Computed values

BiAlZn₂O₆ (space group R3, No. 146) was studied in PET-OMat-S (machine-learned potential), where its volume equals 11.4 Å³ per atom.

HgFe₂Y₃ (space group P4/mmm, No. 123) was studied in DFT-HSE06 (remark: not the ground state; doubtful), where its volume equals 23.8 Å³ per atom.

Zn₂Be₃Se₂Te₃ (space group R3m, No. 160) was studied in DFT-r2SCAN, where its volume equals 22.8 Å³ per atom.

AgSbS (space group C2/m) was studied in DFT-PBEsol (remark: doubtful: it relaxed to a cell whose proportions differ from the given one's by over 8%), where its volume equals 22.7 Å³ per atom.

Within DFT-PBEsol, TaW5 (space group Cmmm) is found to have a volume of 15.9 Å³ per atom.

Na₅RbH₆ (space group P6̄2m, No. 189) was studied in DFT-r2SCAN, where its volume equals 16.2 Å³ per atom.

Ga₂Cr₅Hf (space group P4̄m2, No. 115) was studied in DFT-PBEsol, where its volume equals 12.9 Å³ per atom.

Experiment gives SrLiSb (Pnma) a volume of 27.29 Å³/atom (diffraction). SrLiSb (space group P4/nmm, No. 129) was studied in DFT-PBEsol, where its volume equals 26.9 Å³ per atom.

In experiments on unstrained BaS2 (C2/c), the volume is 29.04 Å³/atom (diffraction). Within DFT-PBEsol, BaS₂ (space group Immm, No. 71) (ε_biax = +2.4% in the (010) plane) is found to have a volume of 30.1 Å³ per atom.

Within PET-OMat-S (machine-learned potential), TiV2Co6Sn3 (space group Immm) (at 8 GPa) is found to have a volume of 13.2 Å³ per atom.

Within DFT (LDA), Au₃Ag₃O₄ (space group R3̄m, No. 166) is found to have a volume of 15.4 Å³ per atom.

Within MACE-MPA-0 (machine-learned potential), SnHfS₄ (space group Cmmm, No. 65) is found to have a volume of 23.0 Å³ per atom.

Cu₃Ta (space group P6̄m2, No. 187) was studied in EAM (force field), where its volume equals 13.5 Å³ per atom.

CaSr₂O₃ (space group P3̄m1, No. 164) (ε_biax = -0.5% in the (0001) plane) was studied in rigid-ion Morse (force field), where its volume equals 15.7 Å³ per atom.

AgSr₂Sb (space group R3̄m, No. 166) was studied in PET-OMat-S (machine-learned potential), where its volume equals 31.8 Å³ per atom.

Measurements on Na3AlP2 (Ibam) find a volume of 22.63 Å³/atom (diffraction). Na3AlP2 (space group Ibam) was studied in DFT-PBEsol, where its volume equals 22.2 Å³ per atom.

Experimentally, unstrained BeO (P42/mnm) has a volume of 6.97 Å³/atom (diffraction). BeO (space group P42/mnm) (+3% uniaxial strain along [100]) was studied in DFT-r2SCAN, where its volume equals 7.2 Å³ per atom.

V₃WTi₄C₄ (space group R3m, No. 160) was studied in r²SCAN+SOC, where its volume equals 12.1 Å³ per atom.

Li2In (space group I4/mmm) was studied in DFT-r2SCAN, where its volume equals 18.3 Å³ per atom.

Hg₂CdZnS₄ (space group I4̄, No. 82) was studied in optB88-vdW, where its volume equals 25.1 Å³ per atom.

HgZnSTe (space group I212121) (-0.75% uniaxial strain along [001]) was studied in DFT-r2SCAN, where its volume equals 26.9 Å³ per atom.

Within PET-MAD-S 1.6 (machine-learned potential), AgCuIn₂ (space group Pm, No. 6) is found to have a volume of 19.2 Å³ per atom.

PdTeSe (space group Pmn2₁, No. 31) was studied in DFT-PBEsol, where its volume equals 22.5 Å³ per atom.

Within SCAN, Ga₂NAs (space group P3m1, No. 156) is found to have a volume of 16.7 Å³ per atom.